Calculated properties

Task: estimate the r2SCAN+rVV10 result for monoclinic CrBF5 in C2.
Answer: formation energy -2.9 eV per atom

Q: What does r²SCAN give for tetragonal Be3P4O13 in P41212?
A: The formation energy is -2.5 eV per atom.

Q: What does PBE give for rhombohedral AlLaO3?
A: The formation energy is -3.3 eV per atom.
In experiments on AlLaO3 (R-3c), the formation enthalpy is -3588 kJ/mol for La2Al2O6 (298 K).

Q: What does PBE give for L10 MnPd in P4/mmm?
A: The formation energy is -0.3 eV per atom.

Task: estimate the r2SCAN+U result for orthorhombic Fr3CoO5 in Ima2.
Answer: formation energy -1.2 eV per atom

Task: estimate the r²SCAN result for hexagonal PdUSb in P63/mmc.
Answer: formation energy -0.7 eV per atom

Task: estimate the r²SCAN result for monoclinic Ta2ZrB7 in C2/m.
Answer: formation energy -0.8 eV per atom

Q: What does PBE give for CuCr2S4 in Cmmm?
A: The formation energy is -0.3 eV per atom.

Q: What does r2SCAN+U give for monoclinic WO2?
A: The formation energy is -2.0 eV per atom.
As measured, it has a formation enthalpy of -2.037 eV/atom (298 K, Kubaschewski thermochemical tables).

Q: What does r²SCAN give for orthorhombic InCs2AsTe in Ima2?
A: The formation energy is -0.8 eV per atom.

Task: estimate the r²SCAN result for CoBC4N4 in C2/c.
Answer: formation energy 0.1 eV per atom

Task: estimate the r²SCAN result for triclinic Mn4MgCuGe2O12 in P1.
Answer: formation energy -1.9 eV per atom

Task: estimate the HSE06 result for SrHfTeO6 in P312.
Answer: formation energy -2.4 eV per atom

Task: estimate the PBE result for orthorhombic CuBi2CsSe4 in Cmc21.
Answer: formation energy -0.5 eV per atom

Q: What does r²SCAN give for monoclinic Lu3BO6 in P21/c?
A: The formation energy is -3.5 eV per atom.

Task: estimate the PBE result for TmBO3 in R-3c.
Answer: formation energy -3.1 eV per atom

Task: estimate the r²SCAN result for rhombohedral Be15Cu2Ti2 in R-3m.
Answer: formation energy -0.2 eV per atom

Task: estimate the r²SCAN result for orthorhombic Al2B2P2O11 in Imm2.
Answer: formation energy -2.7 eV per atom

Q: What does PBE give for tetragonal GaIn2Mg in P4/nmm?
A: The formation energy is 0.0 eV per atom.

Q: What does BEEF-vdW give for trigonal ZnMgCaN2 in P3m1?
A: The formation energy is -0.6 eV per atom.

Task: estimate the r²SCAN result for orthorhombic In2CoCa in Cmcm (NM calculation).
Answer: formation energy -0.2 eV per atom

Task: estimate the r2SCAN+rVV10 result for orthorhombic Tl3PS4 in Cmc21.
Answer: formation energy -0.5 eV per atom

Q: What does HSE06 give for cubic AlScF6 in Fm-3m?
A: The formation energy is -4.0 eV per atom.

Q: What does r²SCAN give for hexagonal ReNaN2 in P63/mmc?
A: The formation energy is -0.5 eV per atom.